First-principles data

- SnAuMn (space group F-43m): r²SCAN maximum local magnetic moment 4.25 μB, μ_0M 0.77 T, unsigned degree of spin polarisation at E_F 25 %, energy by which FM order is favored over the best competing order 114 meV per magnetic atom; vs measured: ordered moment = 3.8 μB (for Mn), saturation moment per atom = 1.267 μB (saturation magnetisation)
- LiBC (space group P-6m2): r²SCAN formation energy per atom -0.43 eV per atom
- SnY4CsSe4 (space group R-3m): r²SCAN formation energy per atom -1.79 eV per atom
- Bi5LaS8 (space group Pm): r2SCAN+rVV10 formation energy per atom -0.65 eV per atom
- Cu3RhH (space group P4/mmm): r²SCAN formation energy per atom 0.01 eV per atom
- TbInSe2 (space group R-3m): r²SCAN shear modulus 24 GPa, Young's modulus E 60 GPa
- ScGe2 (space group Cmcm): r²SCAN total magnetic moment per atom 0.00 μB per atom
- (0001)-oriented Mo3Zn2O8 surface (space group R-3m): r²SCAN ionization energy 5.23 eV; vs measured: Mo3Zn2O8 (P63mc): ionisation energy = 6.3 eV (film)
- (102)-oriented Cd2SiAs2Br2 surface (space group I-42d): r2SCAN+rVV10 ionization energy 4.71 eV
- GaZn2CuTe4 (space group I-4): r²SCAN atomic volume 27.9 Å^3/atom
- Al3TiO6 (space group P1): r2SCAN+U total magnetic moment per atom 0.00 μB per atom
- rock-salt HfN (space group Fm-3m), dilute O solute: r²SCAN solution energy of O on the N site -4.20 eV, heat of solution of oxygen on the nitrogen sublattice at the solubility limit 1.24 eV, ΔV per O-for-N substitution 0.7 Å^3
- (11-20)-oriented trigonal Se surface: r2SCAN+rVV10 specific surface energy 0.21 J m-2; vs measured: Se (P3121): mean surface energy = 0.291 J/m² (sessile drop)
- MgZn4O5 (space group I-4): r2SCAN+rVV10 atomic volume 11.7 Å^3/atom
- AcNaOTe (space group P4/nmm): a fit to the RPA's screening (on r2SCAN's bands) range-separation parameter of the model dielectric function 1.22 Å⁻¹
- Hf21Te8Se6 (space group Imm2): r2SCAN+rVV10 compression modulus 62 GPa